Calculated properties

compound	symmetry	system	functional	remark	E<sub>f</sub> [eV/atom]	expt.
cubic perovskite calcium titanate	-	optimized from a Cmmm geometry	PBE	-	-3.09	CaTiO3 (perovskite, Pnma): formation enthalpy -1661 kJ/mol (298.15 K)
CrMnP<sub>8</sub>	#5	-	PBEsol	-	-0.38	-
NbCrCN	#160	-	PET-OMat-S (machine-learned potential)	-	-0.45	-
CoCuSe<sub>2</sub>	#156	-	PBE	not the ground state	-0.09	-
Sn<sub>5</sub>SSe<sub>5</sub>Te<sub>4</sub>	#156	-	PBE	doubtful: it includes the strain energy of another functional's geometry	-0.16	-
Ga<sub>2</sub>AgCuSe<sub>4</sub>	#82	-	TPSS	doubtful: it includes the strain energy of another functional's geometry	-0.42	-
beta-AlGaO<sub>3</sub>	-	-	MACE-MPA-0 (machine-learned potential)	-	-2.57	-
CuLiF<sub>2</sub>	#123	-	r2SCAN+D3(BJ)	doubtful: it includes the strain energy of another functional's geometry	-1.99	-
B4PN3	P-43m	-	PET-MAD-S 1.6 (machine-learned potential)	-	-0.61	-
HgCd<sub>7</sub>Se<sub>6</sub>Te<sub>2</sub>	#38	-	PET-OMAD-S (machine-learned potential)	-	-0.46	-
CuScO<sub>2</sub>	#156	-	PBE	-	-2.21	-
Nb<sub>2</sub>S<sub>3</sub>Se	#6	-	PBE	doubtful: it includes the strain energy of another functional's geometry	-1.00	-
VTiSi2	Pmmm	-	PBE	-	-0.41	-
ZnTe (zinc telluride)	#186	P63mc starting geometry (form 2)	PBEsol	-	-0.39	ZnTe (F-43m): formation enthalpy -119.2 kJ/mol (experimental value from handbooks)
Pt<sub>3</sub>N	#182	-	PET-OMat-S (machine-learned potential)	-	0.68	-
EuIr9P5	P6_3/mmc	-	PBE+U	-	-0.39	-